Crystal, Symmetry, System, experiment, Theory, Cell volume per atom [Å³/atom]
Fe11CoPt4, "P-4m2, no. 115", -, -, r2SCAN, 13
Li4CuAlGe2, "I-42d, no. 122", -, -, PBE, 14
Ba2ScVO6, "Fm-3m, no. 225", -, -, r2SCAN, 13
LiTlPdF6, "P312, no. 149", -, -, r2SCAN, 13
CsEuInTe3, "Cmcm, no. 63", -, -, PBE, 43
A15 Zr3Au, "Pm-3n, no. 223", -, volume = 20.64 Å³/atom (diffraction), PBE, 21
Cu2ScSnSe4, "Pm, no. 6", without spin polarization, -, r2SCAN, 22
CaMnGe, "P63/mmc, no. 194", -, CaMnGe (P4/nmm): volume = 21.53 Å³/atom (diffraction), r2SCAN, 22
FeOsO4, "Cmmm, no. 65", -, -, r2SCAN, 11
PbBiO2I, "Cmcm, no. 63", -, -, r2SCAN+rVV10, 22
VI2, "Pbcn, no. 60", -, -, r2SCAN+U+rVV10, 31
Ca2HfTiO6, "R3, no. 146", -, -, r2SCAN, 13